Na2ZnGe2Se6 (I4/mcm): calculated and measured properties

Lattice constant a
- expt.: 7.757 Å (293 K, diffraction)
- calculated, GGA-PBE: 7.975 Å
- calculated, RPBE: 8.236 Å
- calculated, LAK: 7.967 Å
- calculated, vdW-DF3-opt2: 7.746 Å
- calculated, BEEF-vdW: 7.98 Å
- calculated, PBE0: 7.916 Å
- calculated, GGA-PBEsol: 7.734 Å
- calculated, HSE: 7.924 Å
- calculated, rVV10: 7.844 Å
- calculated, rev-vdW-DF2: 7.785 Å
- calculated, r²SCAN: 7.866 Å
- calculated, r2SCAN+D3: 7.73 Å
- calculated, revPBE+D3: 7.569 Å
- calculated, LDA: 7.566 Å